Formula & Symmetry & System & experimental value & Method & Remark & Result \\
\hline
bismuth oxytelluride & I4/mmm & ε_[001] = +3%, uniaxial & - & r²SCAN & without LO-TO splitting & highest zone-center phonon 396 cm⁻¹ \\
NbAl & Cmmm & - & - & r²SCAN & - & density of states within about 0.2 eV of the Fermi level 0.404 states/eV per atom; mean Fermi velocity 5.956 10⁵ m/s; shear modulus (Hill average) 73.05 GPa; Young's modulus (Hill average) 189.3 GPa; Poisson's ratio (Hill average) 0.295; longitudinal speed of sound in a polycrystal 6.487 km/s \\
Ti3Pt4 & I4/mmm & - & - & WC & - & theoretical band gap 0.00 eV \\
BaCaCuAl & R3m & - & - & r²SCAN & - & volume 33.7 Å³ per atom \\
Mg₂HgZnTe₄ & Pmm2 & - & - & B1WC & - & volume 31.9 Å³ per atom \\
HfFe2Pd9 & P-3m1 & - & - & r²SCAN & not the ground state & formation energy -0.39 eV per atom \\
RbScSe₂ & R3̄m & - & - & PBEsol & - & electron effective mass 0.61 electron masses \\
Pb₂CdS₂Se & P3m1 & - & - & rev-vdW-DF2 & - & volume 25.9 Å³ per atom \\
Cu₂ZnSnSeTe₃ & Cm & - & - & vdW-DF2 & - & formation energy -0.29 eV per atom \\
molybdenum triboride & C2/m & - & - & r²SCAN & - & density 6.260 g/cm³; mean distance to the nearest neighbour 1.882 Å; lattice constant a 7.904 Å; lattice constant b 3.013 Å; lattice constant c 6.036 Å; β of the conventional cell 108.6 ° \\
vacancy-ordered double perovskite Rb2WCl6 & Fm-3m & - & volume 27.42 Å³/atom (293 K, diffraction) & r²SCAN & - & volume 27.4 Å³ per atom \\
HfPdZn₂ & P4/mmm & - & - & r²SCAN & without LO-TO splitting & highest zone-center phonon 195 cm⁻¹ \\
TiNiGe & Pnma & -1.5% biaxial strain in the (001) plane & - & PBEsol & - & energy relative to the unstrained cell 5.995 meV/atom; mean in-plane stress, positive in tension -4.824 GPa \\
LaInAl & P63/mmc & - & - & optPBE-vdW & - & elastic constant C44 53.60 GPa; Poisson's ratio (Hill average) 0.215; longitudinal speed of sound in a polycrystal 4.341 km/s; transverse speed of sound in a polycrystal 2.616 km/s; elastic Debye temperature 288.6 K \\
wurtzite beryllium telluride & - & external pressure of 2 GPa & - & GFN1-xTB (tight binding) & - & volume 21.0 Å³ per atom \\
ScAlSi & I4₁md & - & - & PBEsol & doubtful & phonon-limited resistivity at 300 K 38.6 μΩ cm \\
InGa3Al2N6 & Cm & - & - & HISS+SOC & - & electron effective mass 0.25 electron masses \\
CaMnSe₂O₈ & C2/m & cell parameters taken from CaMnS₂O₈ & - & CHGNet 0.3.0 (machine-learned potential) & without LO-TO splitting & highest zone-center phonon 911 cm⁻¹ \\
Rb2BaThTe4 & P2/m & - & - & PET-OMat-S+D3(BJ) (machine-learned potential) & without LO-TO splitting & highest zone-center phonon 135 cm⁻¹ \\
Mn₃W₃Si₂ & R32 & - & - & MACE-MPA-0 (machine-learned potential) & - & shear modulus (Hill average) 114.1 GPa; Young's modulus (Hill average) 289.7 GPa; highest zone-centre vibration of the computed cell 338.9 cm⁻¹; energy of mixing from Mn3Si and W3Si in the Pm-3n structure 12.54 meV/atom; Poisson's ratio (Hill average) 0.269; longitudinal speed of sound in a polycrystal 5.434 km/s \\
graphite (carbon) & P6₃/mmc & initially P63/mmc & - & r²SCAN+rVV10 & - & lowest optical phonon at the zone centre (negative if imaginary) 46.54 cm⁻¹ \\
LuMoO4Cl & P-1 & - & - & PBEsol & without LO-TO splitting & highest zone-center phonon 953 cm⁻¹ \\
Na3VH6 & R-3 & - & - & PBEsol & - & volume 11.6 Å³ per atom \\
Be₂Cd₃SeS₄ & Cm & - & - & PET-MAD-S 1.6 (machine-learned potential) & - & shear modulus (Hill average) 27.54 GPa; Young's modulus (Hill average) 72.72 GPa; Poisson's ratio (Hill average) 0.320; longitudinal speed of sound in a polycrystal 4.824 km/s; transverse speed of sound in a polycrystal 2.481 km/s; elastic Debye temperature 300.4 K \\
Pt₅PdSi₃ & Amm2 & - & - & PET-OMat-S (machine-learned potential) & - & bulk modulus 193 GPa \\
Zn₂GaAl & C2/m & external pressure of 16 GPa & - & HSE06 & - & theoretical band gap 0.00 eV \\
Sr₂Zn & I4/mcm & - & - & r²SCAN & - & density 3.451 g/cm³; mean distance to the nearest neighbour 3.442 Å; lattice constant a 7.952 Å; lattice constant c 7.324 Å; mean distance from the Zn site to its 10 nearest neighbours 3.486 Å \\
nickel monoaluminide & P3m1 & - & NiAl (Pm-3m): volume 11.96 Å³/atom (diffraction) & OFR2 & - & volume 12.4 Å³ per atom \\
ZnAl₂SnN₄ & I4̄2m & - & - & HSE06 & - & elastic Debye temperature 631.0 K \\
Mn₃Ir & Pm3̄n & - & - & SevenNet-0 (machine-learned potential) & not the ground state & formation energy -0.03 eV per atom \\
tungsten ditelluride & P6̄m2 & - & - & rev-vdW-DF2 & - & highest zone-centre vibration of the computed cell 237.7 cm⁻¹ \\
Cd₃Hg₂S₂Te₃ & Imm2 & - & - & Stillinger-Weber (force field) & - & bulk modulus 49 GPa \\